Calculated properties

Experiment gives unstrained MnO2 (rutile, P42/mnm) an ordered moment of 2.34 μB (for Mn, neutron scattering).
Q: What does GGA-PBEsol give for pyrolusite (manganese dioxide) (-0.5% biaxial strain in the (001) plane)?
A: The DOS near EF (about ±0.2 eV) is 0.244 states/eV per atom, the largest local spin magnetic moment μ_spin is 2.419 μB, the strain energy Es is 0.731 meV/atom and the half-trace of the in-plane stress tensor (compression negative) is -2.246 GPa.

Q: What does LAK give for Ru3Ni (Pmmm) (+2% biaxial strain in the (001) plane)?
A: The DOS near EF (about ±0.2 eV) is 1.139 states/eV per atom and the average band velocity magnitude at EF is 3.997 10⁵ m/s.

Q: What does PBE+D3(BJ) give for PVSe4 (P-6m2)?
A: The DOS near EF (about ±0.2 eV) is 0.321 states/eV per atom, the near-EF spin polarization is -9.18 % and the largest local spin magnetic moment μ_spin is 0.885 μB.

Q: What does GGA-PBEsol give for Nb3TaAs2P2 (Pmm2) (-1.2% uniaxial strain along [001])?
A: The DOS near EF (about ±0.2 eV) is 0.165 states/eV per atom, the strain energy Es is 1.548 meV/atom and the tension-positive uniaxial stress is -2.397 GPa.

Q: What does LDA give for SnZnAc2 (Fm-3m) (-0.5% biaxial strain in the (001) plane)?
A: The DOS near EF (about ±0.2 eV) is 0.857 states/eV per atom, the average band velocity magnitude at EF is 3.693 10⁵ m/s, the strain energy Es is 0.218 meV/atom and the half-trace of the in-plane stress tensor (compression negative) is -0.215 GPa.

Q: What does GGA-PBEsol give for a 2D sheet of ReWSSe3 (+1.5% biaxial strain in its plane)?
A: The DOS near EF (about ±0.2 eV) is 0.451 states/eV per atom, the strain energy Es is 4.667 meV/atom and the mean normal membrane stress (tension positive) is 1.676 N/m.

Q: What does GGA-PBE give for Pt2Mn5Re (P4/mmm) (+3% biaxial strain in the (001) plane)?
A: The DOS near EF (about ±0.2 eV) is 0.878 states/eV per atom, the near-EF spin polarization is -29.91 % and the largest local spin magnetic moment μ_spin is 3.381 μB.

Task: estimate the GGA-PBEsol result for GaInNAs (P3m1) (-1.2% uniaxial strain along [0001]).
Answer: DOS near EF (about ±0.2 eV) 0.103 states/eV per atom, strain energy Es 1.421 meV/atom and tension-positive uniaxial stress -1.907 GPa

Q: What does revPBE give for Mn2CaAs2 (P-3m1) (remark: doubtful)?
A: The DOS near EF (about ±0.2 eV) is 0.225 states/eV per atom.

Task: estimate the GGA-PBEsol result for Ni2PtTiSi4 (Pm) (+1.5% uniaxial strain along [001]).
Answer: DOS near EF (about ±0.2 eV) 0.495 states/eV per atom, strain energy Es 1.263 meV/atom and tension-positive uniaxial stress 2.027 GPa

As measured, Fe0.5Ni0.5 (alloy, Fm-3m) has an ordered moment of 2.54 μB (single crystal, for Fe, 300 K, disordered, neutron scattering).
Q: What does LDA give for FeNi (R-3m)?
A: The DOS near EF (about ±0.2 eV) is 0.969 states/eV per atom, the average band velocity magnitude at EF is 3.304 10⁵ m/s, the near-EF spin polarization is -47.61 % and the largest local spin magnetic moment μ_spin is 2.390 μB.

Q: What does r2SCAN+D3(BJ) give for iridium oxide (P4_2/mnm)?
A: The DOS near EF (about ±0.2 eV) is 0.468 states/eV per atom.